Computed values

With DFT (r2SCAN), we obtain for magnesium at the zinc position (site 1 of 2) in tetragonal Cd2Hg3Zn3S8 (P-4, #81) (on 1 of 6 sublattice sites) a theoretical width of the largest electronic gap close to EF of 1.172 eV and a theoretical E_gap (HOMO-LUMO) of 1.172 eV. With r2SCAN+D3(BJ)-ATM, we obtain for tetragonal AgBSe2(110) surface (I-42d, #122) (6.0 Å thick) a surface energy σ of 0.4 J m⁻². Calculations on monoclinic CdCu2O3 (P2/m, #10) with MACE-MPA-0 (machine-learned potential) yield a mean atomic volume of 12 A^3/atom. With DFT (r2SCAN), we obtain for the (11-20) surface of Nb4SnC2P (P-6m2) (8.1 Å film) an electronic density of states near the Fermi level (within about 0.2 eV) of 0.615 states/eV per atom. Calculations on monoclinic Pb2Sn4S3Se3(110) surface (P2/m, #10) (7.2 Å thick) with vdW-DF2 (remark: doubtful: it includes the strain energy of another functional's geometry) yield a surface energy σ of 0.3 J m⁻². Calculations on RuSn5Pb3 (P-62m) with DFT (r2SCAN) yield a mean atomic volume of 27 A^3/atom. Calculations on tetragonal ScRu2Ge2 (I4/mmm, #139) with hybrid DFT (HSE06) yield an electronic density of states near the Fermi level (within about 0.4 eV) of 0.370 states/eV per atom. Calculations on zinc at the gallium position (site 3 of 3) in monoclinic Ga3Al3P4As2 (Cm, #8) (on 1 of 9 sublattice sites) with rVV10 (remark: doubtful: it includes the strain energy of another functional's geometry) yield a ΔE_sub of 0.7 eV. With HSEsol, we obtain for the (010) surface of La2MnNiO6 (P21/c) (10.8 Å film) an E_vac − E_CBM of 4.1 eV. With DFT (PBEsol), we obtain for cubic Mg4SnGeO8 (F-43m, #216) a static k value of 9. With hybrid DFT (HSE06), we obtain for the neutral hydrogen interstitial in trigonal KAgZrF6 (P312, #149) (relative to the pure elements, supercell of 27 atoms) an energy of formation of 1.6 eV. Calculations on a neutral uranium vacancy defect in tetragonal UAuSb2 (P4/nmm, #129) (relative to the pure elements, supercell of 32 atoms) with PET-OMat-S (machine-learned potential) yield an energy of formation of 1.2 eV. With PET-MAD-S 1.6 (machine-learned potential), we obtain for monoclinic Hg5S2Se3 (Cm, #8) a formation energy from the elements of -0.2 eV/atom. With DFT (PBEsol), we obtain for orthorhombic Ba2HgP2 (Cmc2_1, #36) a formation energy from the elements of -0.9 eV/atom. Calculations on rhombohedral Cd2HgZn2Se5 (R3m, #160) with DFT (r2SCAN) yield a lattice parameter a of 4.196 Å and a cell parameter along the c axis of 52.03 Å. Calculations on iron at the zinc position (next to 4 Se) in trigonal Zn3SSe2 (P31m, #157) (on 1 of 18 sublattice sites) with DFT (LDA) yield a total spin moment per cell of 4.002 μB and a largest local spin magnetic moment μ_spin of 3.080 μB. With DFT (PBEsol), we obtain for orthorhombic Ca4CuSe5 (Immm, #71) an electronic density of states near the Fermi level (within about 0.4 eV) of 0.413 states/eV per atom. With hybrid DFT (HSE06), we obtain for tetragonal Sr2SnO4 (P4_2/ncm, #138) a theoretical width of the largest electronic gap close to EF of 4.524 eV and a theoretical E_gap (HOMO-LUMO) of 4.524 eV. Experiment gives Sr2SnO4 (Cmce) an optical gap of 4.6 eV (roughly, at an unstated temperature, by optical absorption). With HSE06+D3(BJ), we obtain for chlorine at the sulfur position (next to 2 Mo and 1 Nb) in monoclinic NbMo3S3Se5 (Cm, #8) (on 1 of 6 sublattice sites) a ΔE_sub of -0.3 eV. Calculations on neutral sulfur on the silicon site in monoclinic Ba2SiS4 (P2_1/m, #11) (relative to the pure elements, supercell of 28 atoms) with MACE-MPA-0 (machine-learned potential) yield an energy of formation of 4.3 eV. Calculations on a neutral scandium vacancy defect (10-fold site) in orthorhombic Sc4InS2 (Cmcm, #63) (periodic cell with 28 atoms) with HISS yield an electronic density of states near the Fermi level (within about 0.4 eV) of 0.483 states/eV per atom. Calculations on monoclinic TlPO3(001) surface (P2_1/c, #14) (6.0 Å thick) with SevenNet-0 (machine-learned potential) yield a surface energy σ of 0.1 J m⁻². Calculations on hexagonal Au2Ga2Sb (P6_3/mmc, #194) with hybrid DFT (HSE06) (remark: doubtful: it includes the strain energy of another functional's geometry) yield a formation energy from the elements of -0.1 eV/atom. With DFT (PBEsol), we obtain for ilmenite-type MgGeO3(10-11) surface (R-3, #148) (16.4 Å thick) an ionization potential (IP) of 5.9 eV.